Calculated properties

PET-MAD-S 1.6 (machine-learned potential) predicts that trigonal TaSi5C6 (P3m1) has a volume of 11 Å³ per atom.
MACE-MPA-0 (machine-learned potential) predicts that trigonal Se has a volume of 32 Å³ per atom. Experiment gives it a volume of 27.26 Å³/atom (diffraction).
PET-MAD-S 1.6 (machine-learned potential) predicts that Na2TiCrO6 (P4/mmm) has a volume of 11 Å³ per atom.
GGA-PBE predicts that TiVSi2 (Pmmm) has a volume of 14 Å³ per atom.
SevenNet-l3i5 (machine-learned potential) gives tetragonal Sr2SnTiO6 (I4/m) a volume of 13 Å³ per atom.
GGA-PBEsol predicts that tetragonal SrAl2ZrO6 (I-42m) has a volume of 10 Å³ per atom.
GGA-PBEsol predicts that tetragonal Mn2Ir3Cu3 (P-4m2) (at 15 GPa) has a volume of 12 Å³ per atom.
PET-OMat-S (machine-learned potential) predicts that tetragonal Pt5Rh3 (I4/mmm) ((001) in-plane biaxial strain of -0.5%) has a volume of 15 Å³ per atom.
PBE+D3(BJ) predicts that trigonal SnSSe (P3m1) ((0001) in-plane biaxial strain of -1.6%) has a volume of 24 Å³ per atom.
PBE+D3(BJ) gives trigonal MoReSn2S8 (P3m1) a volume of 20 Å³ per atom.
GGA-PBE predicts that SmYFe8B2 (P6/mmm) has a volume of 13 Å³ per atom.
GGA-PBEsol gives rhombohedral MgZnHf2O6 (R3) a volume of 11 Å³ per atom.
PET-OMat-S (machine-learned potential) predicts that orthorhombic Fe2Ga (Cmmm) has a volume of 13 Å³ per atom.
GGA-PBEsol predicts that antifluorite Rh2P has a volume of 14 Å³ per atom. When Rh2P (Fm-3m) is measured, the volume is 13.90 Å³/atom (diffraction).
PET-OMAD-S (machine-learned potential) gives monoclinic HfTi3Si4 (Pm) a volume of 15 Å³ per atom.
MACE-MPA-0 (machine-learned potential) gives orthorhombic Ba2CdAs2 (Cmc2_1) a volume of 33 Å³ per atom. In experiments on it, the volume is 32.18 Å³/atom (150 K, diffraction).